DFT-HSE06 predicts that BaBeSnO$_{4}$ [No. 8] has a volume of 16 Å³/atom.
DFT-r2SCAN predicts that ZrAuAl [No. 216] has a volume of 21 Å³/atom.
DFT-HSE06 gives Zn5S2Te3 [Imm2] a highest zone-centre vibration of the computed cell of 296.3 cm⁻¹.
DFT-PBEsol gives TiVC [I-42d] a volume of 12 Å³/atom.
DFT-r2SCAN gives PdAl [P213] a lattice constant a of 4.864 Å, a density of 7.698 g/cm³, a mean distance to the nearest neighbour of 2.555 Å, a shortest distance from Al to its first shell of neighbours of 2.555 Å and a longest distance from Al to its first shell of neighbours of 2.648 Å. Measurements on it find a = 4.867 Å (FeSi type (B20), high-temperature phase). Measurements on PdAl (rhombohedral, R-3) find a density of 7.75 g/cm³ (298 K, X-ray density, X-ray diffraction).
r2SCAN+rVV10+SOC predicts that Rb2ZrCl4Br2 [I4/mmm] has a calculated band gap of 3.4 eV. When Rb2ZrCl4Br2 (alloy, Fm-3m) is measured, the optical gap is 3.78 eV (optical band gap).
evGW@r2SCAN predicts that monoclinic Sb2SSeTe [No. 11] (biaxially strained by +3% in the (010) plane, cell otherwise fixed) has a calculated band gap of 0.7 eV.
LAK gives LaYNi$_{2}$ [No. 6] (remark: doubtful: it includes the strain energy of another functional's geometry) an energy of mixing from LaNi and YNi in the Cmcm structure of 16.05 meV/atom.
DFT-PBEsol gives ordered In$_{0.8}$Al$_{0.2}$P [No. 119] a hole mass (harmonic mean over directions) of 0.175 m_e, a shear modulus (Hill average) of 34.40 GPa, a Young's modulus (Hill average) of 88.77 GPa, an elastic constant C11 of 124.6 GPa and an elastic constant C12 of 32.80 GPa.
DFT-HSE06 predicts that WPt$_{5}$ [No. 189] (under 3 GPa) has a lowest optical phonon at the zone centre (negative if imaginary) of 72.83 cm⁻¹.
WC gives Pb3 S1 Se2 Sn1 Te1 [Pmm2] a calculated band gap of 0.3 eV.
DFT-PBEsol gives Ba$_{3}$Al$_{2}$MoO$_{9}$ [No. 164] an elastic constant C44 of 64.74 GPa, a highest zone-centre vibration of the computed cell of 740.0 cm⁻¹, a Poisson's ratio (Hill average) of 0.287, a longitudinal speed of sound in a polycrystal of 6.321 km/s, a transverse speed of sound in a polycrystal of 3.454 km/s and an elastic Debye temperature of 498.9 K.
DFT-r2SCAN predicts that Pt$_{2}$CdAl [No. 123] has a density of states within about 0.2 eV of the Fermi level of 0.304 states/eV per atom, a Drude plasma energy (mean over directions) of 6.652 eV, a Drude plasma energy (in the basal plane) of 6.106 eV, a Drude plasma energy (along c) of 7.628 eV, a resistivity times mean free path, ρλ (mean over directions) of 13.09 10⁻¹⁶ Ω m² and a resistivity times mean free path, ρλ (in the basal plane) of 15.14 10⁻¹⁶ Ω m².
DFT-r2SCAN gives Cu2AuAsSe4 [I-42m] an energy of formation of -0.1 eV/atom.
DFT-HSE06 predicts that AgAlGeS$_{4}$ [No. 82] has a lattice constant a of 5.772 Å, a lattice constant c of 9.669 Å, a density of 3.461 g/cm³ and a mean distance to the nearest neighbour of 2.279 Å.
MACE-MPA-0 (machine-learned potential) gives Ti4HfC4 [I4/m] a lowest optical phonon at the zone centre (negative if imaginary) of 131.7 cm⁻¹.